Calculated properties

Formula; Space group; System; experiment; Method; Remark; Result
SiSe; Fm-3m; -; -; BEEF-vdW; -; formation enthalpy 0.16 eV per atom
hexagonal Gd2O3; P-3m1; +5.4% shear strain between [11-20] and [1-100]; -; r2SCAN; -; magnetic moment 2.80 Bohr magnetons per atom
MnSiN₂; P6₃/mmc; cell parameters taken from MnCN₂; -; HISS; -; magnetic moment 1.24 Bohr magnetons per atom
Li₄Cu₃ intermetallic; I4/mmm; -; -; PET-OMat-S (machine-learned potential); -; "C44 17.61 GPa; Hill-averaged Poisson ratio 0.306; isotropic aggregate VP 3.910 km s⁻¹; polycrystalline shear wave velocity 2.065 km s⁻¹; elastic-constant Debye temperature TD 285.0 K"
NiGe; P213; -; -; PET-OMat-S (machine-learned potential); -; formation enthalpy -0.17 eV per atom
C₁₇H₂₂B₁₀; P-1; under an applied pressure of 1.5 GPa; -; HSE06+D3(BJ); -; computed Eg 2.47 eV
ordered Sn₀.₁₂₅Ge₀.₂₅Si₀.₆₂₅; Pmm2; -; -; HSE06; doubtful: it includes the strain energy of another functional's geometry; formation enthalpy 0.08 eV per atom
Sc₃Ti₃P₂As₃Sb; Cm; -; -; HSE12s; -; volume 18.6 Å^3/atom
SrCuO₆I; P-31c; biaxially strained by -1% in the (0001) plane; -; PBEsol+DMFT; -; "max. long-lived d moment (PM state) 1.578 μB; max. instantaneous d moment 1.669 μB"
strontium palladium antimonide Sr₂Pd₃Sb₄; P-4m2; cell parameters taken from Sr₂Ni₃Sb₄; -; HSE06; -; D(E) averaged from about 0.2 eV below to about 0.2 eV above EF 0.285 states/eV per atom
LaPd₂Al₂ intermetallic; P4/nmm; biaxially strained by +1.5% in the (001) plane; -; r2SCAN; -; volume 19.9 Å^3/atom
Sc₂FeAl₄Sn₂ intermetallic; I4/mmm; -; -; PBEsol+SOC; -; D(E) averaged from about 0.2 eV below to about 0.2 eV above EF 0.335 states/eV per atom
ordered Cd₀.₁₂₅Zn₀.₈₇₅Te; P3m1; -; -; HSE06; -; computed Eg 1.88 eV
Zn₂SiO₄; I-42d; uniaxial strain ∥ [001]: -3%; -; TPSS; -; direction-averaged hole mass mh (harmonic mean) 2.677 m₀
Ni₂Cu intermetallic; P-3m1; biaxially strained by +1.5% in the (0001) plane; -; PET-OMat-S (machine-learned potential); -; volume 11.3 Å^3/atom
Zn₃HfRh₈ intermetallic; P3m1; -; -; r²SCAN+SOC; -; volume 15.2 Å^3/atom
SrPd2Si2; P4/nmm; +3.38% shear strain between [001] and [110]; -; PET-OMat-S (machine-learned potential); -; "E_strain 3.016 meV atom⁻¹; stress in shear 1.515 GPa"
delafossite YCuO₂; R-3m; -; -; r2SCAN; -; "C33 287.9 GPa; C44 14.62 GPa; Hill-averaged Poisson ratio 0.369"
SiO₂; P2₁2₁2₁; biaxially strained by -1% in the (010) plane; unstrained SiO2 (P3121): volume = 12.62 Å³/atom (diffraction); r2SCAN; -; volume 14.1 Å^3/atom
molybdenum chromium carbide MoCr₂C; Cmcm; -; -; TM; -; D(E) averaged from about 0.2 eV below to about 0.2 eV above EF 0.732 states/eV per atom
zirconium selenide ZrSe₃; Cmcm; -; -; HSE06+D3(BJ); -; computed minimum direct energy gap 1.293 eV
C8H18N2S4; C2/m; -; -; r²SCAN+rVV10; -; average electron effective mass 1.60 m₀
Ag3CuAl6; P3m1; -; -; r2SCAN; -; "density 5.417 g cm⁻³; mean nearest-neighbour (NN) spacing 2.540 Å; unit cell dimension a 4.292 Å; c lattice constant 10.55 Å; Ag-site bond length averaged over the 11 nearest neighbours 2.775 Å"
scandium titanium tantalum oxide ScTiTaO₆; P-31c; -; -; PBEsol; -; wavenumber of the lowest-lying optical phonon at the Brillouin zone centre (negative if imaginary) -28.69 cm^-1